Calculated properties

With DFT-r2SCAN, we obtain for the (11-20) surface of Sc4Zn3Ga in R-3m a work function of 3.95 eV.
With r²SCAN+rVV10, we obtain for Ba2InO in Cmcm a volume of 28.7 Å³ per atom.
With r²SCAN+rVV10, we obtain for NbVO5 in Pnma a magnetic moment per atom of 0.00 Bohr magnetons per atom.
With Boltzmann equation in r²SCAN+U, with Mn's mass set to 75, we obtain for Mn2FeCr3O8 in R-3m (temperature: 300, mass of: Mn, mass: 75.0) a r2SCAN+U BTE mode-averaged phonon linewidth normalized by frequency at 300 K with mass substitution on one element of 0.81 %, an off-diagonal fraction of the phonon thermal conductivity at 300 K in an r2SCAN+U BTE calculation with the mass of one atomic species changed of 1.29 %, a τ_4ph⁻¹/τ_tot⁻¹ of heat-carrying modes (300 K, BTE, r²SCAN+U, modified mass for one element) of 4.7 % and a phonon MFP at 50% κL accumulation at 300 K from the r2SCAN+U BTE with the atomic mass of one element modified of 146.8 nm.
Calculations on Pr12Ni6Ge in Im-3 with phonons alone in r²SCAN, at 300 K yield an electron mean free path λ at 300 K (r2SCAN) of 1.3 nm.
Calculations on Li2ZnSnTe4 in I-42m with r²SCAN+rVV10 yield a bulk modulus B of 31 GPa.
Calculations on zinc-blende magnesium selenide with r²SCAN+rVV10 yield a bulk modulus B of 51 GPa. As measured, MgSe (Fm-3m) has a bulk modulus of 62.8 GPa (powder, energy-dispersive X-ray diffraction under pressure).
With DFT-r2SCAN, we obtain for a (100)-oriented HfZrC surface in C2/m a surface formation energy of 1.72 J m-2.